Calculated properties

compound  space group  case  functional  remark  result  experiment
C10H10AuN2Se8  P-1  -  HSE06+D3(BJ)  -  calculated direct band gap 0.223 eV  -
VAu3  P63/mmc  -  HSE06  not the ground state  average DOS within approximately ±0.2 eV of the Fermi level 0.464 states/eV per atom; spin polarization near the Fermi level 28.01 %; max. atomic spin moment ms 2.869 μ_B  -
Mn6FeInO2  Fm-3m  -  MVS  -  average DOS within approximately ±0.2 eV of the Fermi level 0.628 states/eV per atom; spin polarization near the Fermi level -30.68 %; max. atomic spin moment ms 3.871 μ_B  -
Sc2CoGa  P4/mmm  -  r2SCAN  -  B0 91 GPa  -
S  C2/c  P = 4 GPa  PET-OMAD-S+D3(BJ) (machine-learned potential)  doubtful: it relaxed to a cell whose proportions differ from the given one's by over 8%  mean atomic volume 18.8 A^3/atom  S (Fddd) at ambient pressure: volume = 25.76 Å³/atom (298 K, diffraction)
AlCo2  Fd-3m  -  TASK  -  average DOS within approximately ±0.2 eV of the Fermi level 0.861 states/eV per atom; spin polarization near the Fermi level -55.60 %; max. atomic spin moment ms 1.777 μ_B  -
Li2MoTe4  I-42m  -  evGW@r2SCAN  -  calculated Eg 1.37 eV  -
Sc2Pd3ZnSi4  P-4m2  -  MACE-MPA-0 (machine-learned potential)  -  GH 32.17 GPa; Hill Young's modulus EH 89.06 GPa; elastic stiffness constant C11 150.9 GPa; elastic stiffness constant C12 105.9 GPa; elastic stiffness constant C13 116.2 GPa; elastic stiffness constant C33 185.4 GPa  -
VP2S6  R3  -  r2SCAN+D3(BJ)  -  average DOS within approximately ±0.2 eV of the Fermi level 0.330 states/eV per atom; spin polarization near the Fermi level 99.95 %; max. atomic spin moment ms 1.392 μ_B  -
Cs2LiRhF6  P-3m1  -  PET-MAD-S 1.6 (machine-learned potential)  -  lowest zone-centre optic mode frequency (negative when imaginary) 43.46 cm⁻¹  -
Zr2PdSi2  Immm  P = 4.5 GPa  LDA  -  average DOS within approximately ±0.2 eV of the Fermi level 0.628 states/eV per atom  -
Y3GaO6  Cmc21  P = 2.5 GPa  HSE06+BSE  -  R at 589 nm 11.90 %; n at 589 nm 2.053  -
BiPOS2  P4/nmm  at 3 GPa  vdW-DF2  -  mean atomic volume 19.6 A^3/atom  -
Ni3Fe  I4/mmm  -  PBEsol+DMFT  -  largest long-lived d-shell local moment in the paramagnetic state 2.461 μ_B; largest unscreened (instantaneous) d-shell local moment 2.708 μ_B  -
Ti3MoRu3Co  P4mm  -  r2SCAN  -  magnetic moment per atom 0.28 Bohr magnetons per atom  -
Bi4S3Te3  Cm  -  LDA  -  direction-averaged hole mass mh (harmonic mean) 0.333 m_e  -
SiO2  P21  -  r2SCAN  -  calculated direct band gap 6.322 eV  SiO2 (P42/mnm): optical gap = 8.75 eV (single crystal, 290 K, optical absorption threshold)
Li2CrBr4  C2/m  -  CHGNet 0.3.0 (machine-learned potential)  -  mean atomic volume 24.3 A^3/atom  -
tetragonal Mo2B  I4/mcm  +0.5% uniaxial strain along [001]  PBEsol+DMFT  -  largest long-lived d-shell local moment in the paramagnetic state 0.104 μ_B; largest unscreened (instantaneous) d-shell local moment 1.735 μ_B; quasiparticle mass renormalisation 1.095  -
CdNbO3  R-3  -  rMS-RPBEl  doubtful: it includes the strain energy of another functional's geometry  formation energy -1.82 eV atom⁻¹  -
ScAl3N4  R3m  biaxially strained by -2.25% in the (11-20) plane  DD-r2SCANH  -  calculated direct band gap 5.051 eV  -
CuCaAlSe3  Cm  -  SG4  -  CBM effective mass 0.18 m_e  -
ZrCrPt6  P4/mmm  -  BEEF-vdW  -  magnetic moment per atom 0.37 Bohr magnetons per atom  -
TiVF6  I4/mmm  -  rSCAN  -  magnetic moment per atom 0.00 Bohr magnetons per atom  -
Zr2Rh4NiIr  Cmmm  -  r2SCAN  -  average DOS within approximately ±0.2 eV of the Fermi level 0.775 states/eV per atom  -
NaF5  I41/amd  -  PBEsol  -  median energy of optical transitions 1.534 eV  -
MgCoIrSn  F-43m  -  WC  -  calculated Eg 0.00 eV  -
Ir4SiGe  Pmn21  sheared by +5.4% between the [100] and [001] axes  v2-sregTM  -  average DOS within approximately ±0.4 eV of the Fermi level 0.507 states/eV per atom  -
Sn3SSe5  Cm  -  r2SCAN+rVV10  -  average nearest-neighbor distance at the 6-coordinate Sn site 2.692 angstrom  -
Cd2ZnS2Se  P3m1  at 1.5 GPa  GW (G₀W₀@LDA)  -  calculated direct band gap 1.165 eV  -
MnPtSe4  C2/m  -  PBEsol+SOC  -  magnetic moment per atom 0.49 Bohr magnetons per atom  -
Y2ScNi9  R-3m  P = 4.5 GPa  PBEsol  -  mean atomic volume 13.1 A^3/atom  -